Calculated properties

Compound; Symmetry; Case; experimental value; Theory; Remark; Result
CoO₂ (cobalt oxide); -; isolated sheet, +0.8% in-plane uniaxial strain perpendicular to the shortest lattice vector; -; DFT (r2SCAN); doubtful: the run may have ended in a false, metastable or unconverged electronic or spin state; calculated bandgap 0.00 eV
Na₃BN₂; P2₁/c; +1.6% (100) biaxial strain; unstrained Na3BN2 (P21/c): volume 13.87 Å³/atom (diffraction); DFT (PBEsol); -; atomic volume 13.9 Å3/atom